DFT results

* Ca2IrCuN2 (space group Pmmm): HSE06 theoretical E_gap 0.00 eV
* HgS (space group C2): HSE06+D3(BJ) theoretical E_gap 2.34 eV [experiment: HgS (P3221): band gap = 2.0 eV]
* Fe2O3 (space group R-3c): HSE06 (remark: doubtful) theoretical E_gap 2.12 eV [experiment: band gap = 2.1 eV (α, corundum type)]
* NbMnTe4 (space group P2/m), on the lattice of IrMnTe4: LDA theoretical E_gap 0.00 eV
* Bi2TaNbO8 (space group C2): r2SCAN+D3(BJ) theoretical E_gap 3.04 eV
* CdI2-type GeI2 (space group P-3m1): HSE06 theoretical E_gap 2.59 eV [experiment: band gap = 2.59 eV (optical measurement)]
* TaPt3 (space group P4/mmm): HSE06 theoretical E_gap 0.00 eV
* TaCo2Cu (space group Immm): HSE06 theoretical E_gap 0.00 eV
* NiAuPb2 (space group P-3m1), -3.6% biaxial strain in the (10-10) plane, other dimensions held: HSE06 theoretical E_gap 0.00 eV
* Au4Si (space group I-42m), uniaxial strain ε = -1.5% along [110]: HSE06 theoretical E_gap 0.00 eV
* Al5P4As (space group I-4m2), -3.6% uniaxial strain along [100]: HSE06 theoretical E_gap 1.83 eV
* Al2GeTe (space group I-42d), shear strain of +0.75% between the [100] and [001] directions: SCAN theoretical E_gap 1.27 eV
* InAlSb2 (space group Pmn21): HSE06 theoretical E_gap 1.09 eV
* MgScTi (space group P3m1): revTPSS theoretical E_gap 0.00 eV
* rhombohedral Bi2Te3, uniaxial strain ε = -3.6% along [1-100]: vdW-DF-C09 theoretical E_gap 0.26 eV [experiment: unstrained Bi2Te3 (rhombohedral tetradymite, R-3m): band gap = 0.15 eV (spectroscopy)]
* ScAl2N3 (space group I-4m2), +2% axial strain along [001] at fixed cross-section: DD-RSH-CAM theoretical E_gap 4.25 eV
* CdMg3Te4 (space group R3m): HSE06 theoretical E_gap 2.47 eV [experiment: CdMg3Te4 (alloy, F-43m): band gap = 2.8 eV (film)]
* VWRhPt (space group Pmmm): rev-vdW-DF2 theoretical E_gap 0.00 eV
* Ga5Al2P3Sb4 (space group R3m), -1.5% (0001) biaxial strain: MS0 theoretical E_gap 0.00 eV
* RuCuAl (space group Fmmm): HSEsol theoretical E_gap 0.00 eV
* stannite-type Cu2ZnSiS4: HISS theoretical E_gap 3.12 eV [experiment: Cu2ZnSiS4 (β): optical gap = 3.2 eV (powder, approximate, edge from α/β mixture, diffuse reflectance)]
* BI3 (space group P63/m), pressurized to 4 GPa: DD-RSH-CAM theoretical E_gap 3.70 eV
* YLi4Ag (space group F-43m): HISS theoretical E_gap 0.00 eV
* AgAl3As2Te2 (space group P-4m2): PBEsol theoretical E_gap 0.80 eV
* ZrNiSi2 (space group P4mm): r2SCAN+rVV10 theoretical E_gap 0.00 eV
* MoW2N3 (space group R32): r²SCAN theoretical E_gap 0.00 eV
* Sr5MgO6 (space group C2/m), +3% biaxial strain in the (100) plane: RS-DDH theoretical E_gap 5.64 eV
* Sr4CdCuP2As2 (space group Pm): HSE06 theoretical E_gap 0.00 eV
* Ba2PbSiSe6 (space group C2): r²SCAN theoretical E_gap 0.56 eV
* Cu2Ag5 (space group C2/m), using the Pt2Ag5 cell parameters: PBEsol theoretical E_gap 0.00 eV
* TaNb2Si3C6 (space group P3m1): MS2 theoretical E_gap 0.00 eV
* Ti4Pt4GeSi3 (space group I-42m): r2SCAN50 theoretical E_gap 3.59 eV